LaBS3 (Pna21) / HSE06 hybrid DFT / calculated least direct gap 3.49 eV [measured: band gap 2.9 eV (powder, diffuse reflectance)]
cubic Ni3Bi2S2 (I213, #199), double counting: fixed, kelvin: 600 / PBEsol+DMFT at 600 K with a fixed double counting / magnetic ions' share of the states at the poorer edge of the gap by DMFT, taken as 0 if there is no gap or a wide band sets it 0.0 %
monoclinic NaB3O5 (sodium triborate) (C2, #5) / DFT (PBE) / volume 10.7 Å³/atom [measured: NaB3O5 (P21/c): volume 11.12 Å³/atom (diffraction)]
monoclinic CdRh2SnSe4 (P2/m, #10), no spin / r2SCAN meta-GGA / bulk modulus 84 GPa
tetragonal Li3MnSb2 (P-4m2, #115) / r2SCAN meta-GGA / magnetic moment 0.67 μB/atom
K5NaP2 (Pmmn) / r2SCAN+rVV10 / density 1.82 g/cm³ / energy above competing phases 9 meV/atom / cohesive energy 1.98 eV/atom
trigonal MnAs2O6 (P-31m, #162) / r2SCAN+U / formation energy -1.64 eV/atom
triclinic BiP6F3 (P-1, #2) / r2SCAN+rVV10 / formation energy -1.04 eV/atom
orthorhombic NaCaCo2F7 (Imma, #74) / r2SCAN+U / density 3.75 g/cm³ / energy above competing phases 16 meV/atom
Pb3IF5 (P4/n) / DFT (PBE) / calculated least direct gap 3.13 eV
monoclinic Ga4NbO8 (C2/m, #12) / r2SCAN meta-GGA / volume 11.5 Å³/atom
hexagonal RbCrO2 (P63/mmc, #194) / r2SCAN+U (remark: the magnetic order is undecided) / largest atomic moment 2.53 μB / magnetisation 0.00 T / lead of parallel spins over the best other order 0.0 meV per magnetic atom